{"formula": "V4O7", "sg": "P-1, triclinic", "xc": "rVV10", "longitudinal wave velocity vl [km/s]": 8.23, "transverse sound velocity [km/s]": 4.25, "Debye temperature TD [K]": 649, "experiment": "Debye temperature 729 K"}
{"formula": "monoclinic GeP", "xc": "OFR2", "E_form [eV/atom]": -0.03, "experiment": "formation enthalpy -21 kJ/mol (298.15 K)"}
{"formula": "rock-salt HfC", "sg": "Fm-3m", "xc": "DFT (r2SCAN)", "elastic stiffness constant C33 [GPa]": 520, "elastic stiffness constant C44 [GPa]": 188, "elastic stiffness constant C66 [GPa]": 188, "experiment": "C44 180 GPa (B1 NaCl, 298 K)"}
{"formula": "scheelite-type LiGdF4", "case": "r²SCAN-relaxed geometry", "xc": "hybrid DFT (HSE06)", "remark": "on the structure from r²SCAN", "optical dielectric constant": 2.23}
{"formula": "Ca(OH)2", "sg": "P-3m1", "xc": "r²SCAN+D3", "remark": "the highest of several in any direction", "wavenumber of the LO mode at the zone centre [cm⁻¹]": 3818}
{"formula": "weissbergite (TlSbS2)", "sg": "P-1, triclinic", "xc": "PBE0", "remark": "of the electrons alone, at long wavelengths", "refractive index (RI)": 2.70, "birefringence": 0.593}
{"formula": "KAg2SbS3", "sg": "P-1, triclinic", "xc": "revPBE+D3", "length of lattice vector a [Å]": 6.600, "b-axis lattice constant [Å]": 9.320, "lattice parameter c [Å]": 10.682, "unit-cell parameter α [°]": 89.61, "beta [°]": 93.39, "unit cell angle ∠(a, b) [°]": 91.43}
{"formula": "GdAg2", "sg": "I4/mmm, tetragonal", "xc": "DFT (PBE)", "E_form [eV/atom]": -0.30}
{"formula": "KGaSnSe4", "sg": "I222, orthorhombic", "xc": "DFT (r2SCAN)", "E_form [eV/atom]": -0.84}
{"formula": "gamma-CuI", "xc": "BEEF-vdW", "longitudinal wave velocity vl [km/s]": 3.05, "transverse sound velocity [km/s]": 1.57, "Debye temperature TD [K]": 167, "experiment": "longitudinal speed of sound 2.797 km/s (zincblende, single crystal, 300 K, Hill average of single-crystal constants, ultrasonic pulse), Debye temperature 181 K (zincblende)"}
{"formula": "tetragonal TlInTe2", "sg": "I4/mcm", "case": "on the r2SCAN+rVV10 structure", "xc": "G₀W₀@r²SCAN", "calculated minimum direct band gap [eV]": 1.40}
{"formula": "Cs2CdGe3Se8", "sg": "P212121, orthorhombic", "xc": "revPBE", "remark": "it relaxed far from the starting structure", "V/N [Å^3/atom]": 39.7, "experiment": "volume 31.10 Å³/atom (293 K, diffraction)"}